crystal; space group; case; functional; formation energy from the elements [eV atom⁻¹]; observed
RbICl2; Pa-3, cubic; -; DFT (r2SCAN); -1.27; RbICl2 (Pnma): formation enthalpy = -491.3 kJ/mol, or -1.273 eV/atom (powder, reaction calorimetry with aqueous silver nitrate)
K2MnF5; P-1, triclinic; -; r2SCAN+U+rVV10; -2.98; -
InGaTe5; I-4, tetragonal; -; r2SCAN+rVV10; -0.29; -
GdV(BO3)2; R-3, rhombohedral; -; DFT (r2SCAN); -2.95; -
Lu3Pt5Al6; Immm; -; DFT (r2SCAN); -1.19; -
BaCrAsF; P4/nmm; -; DFT (r2SCAN); -2.04; -
ThNbSe2Br6; C2/m, monoclinic; -; r2SCAN+rVV10; -1.42; -
KNiFeCl6; P21/m, monoclinic; -; r2SCAN+U+rVV10; -1.23; -
K4Co3FeO8; P4mm, tetragonal; -; r2SCAN+U; -1.51; -
Lu2O2Se; P-3m1, trigonal; -; hybrid DFT (HSE06); -3.20; -
K2Ni3Te4; R-3m; -; DFT-PBE; -0.44; -
Li4Ge3O8; P4132, cubic; no spin; r2SCAN+U; -2.12; -
AlAsO3; Pnma, orthorhombic; -; r2SCAN+rVV10; -2.12; -
LaTiF7; Pmmn, orthorhombic; -; r2SCAN+rVV10; -4.04; -
Cs2KOsO6; Fmm2, orthorhombic; -; DFT (r2SCAN); -1.44; -
LaFe2Pt3; P6/mmm; -; DFT (r2SCAN); -0.64; -
(CNCl)2(C2Cl4); C2/m; -; r2SCAN+D4; 0.11; -
CuVS2; P31m, trigonal; -; DFT (r2SCAN); -0.83; -
Ti2CBr2; P-3m1, trigonal; -; r2SCAN+rVV10; -1.28; -
perovskite Ti3AlN; -; -; DFT-PBE; -0.95; -
Tl2Si(BO3)2; R-3m, rhombohedral; -; DFT (r2SCAN); -2.14; -
Y3Ag3Sn2Se8; R-3m, rhombohedral; -; r2SCAN+rVV10; -1.15; -
TlBiF4; Pmc21, orthorhombic; -; optB86b-vdW; -2.28; -
Ca8PdSnO12; R-3, rhombohedral; -; DFT (r2SCAN); -2.68; -
AgMnO2; C2/m, monoclinic; -; r2SCAN+U; -1.33; -
monoclinic Gd2W3O12; -; -; r2SCAN+U; -2.77; formation enthalpy = -4607 kJ/mol, or -2.809 eV/atom (298 K)
LuCuSe2; I-42d, tetragonal; -; DFT (r2SCAN); -1.16; -
MnSbO4; P2/c, monoclinic; -; DFT-PBEsol; -1.51; -
ordered LuI1.5Cl1.5; R3, rhombohedral; -; r2SCAN+rVV10; -2.02; -
MnAs2Se2S2; C2/c, monoclinic; -; r2SCAN+rVV10; -0.38; -
Zr2N; P2/m, monoclinic; -; DFT (r2SCAN); -1.33; -
α-GeTe; R3m; -; HSEsol; -0.06; formation enthalpy = -7.8 kcal/mol (298 K)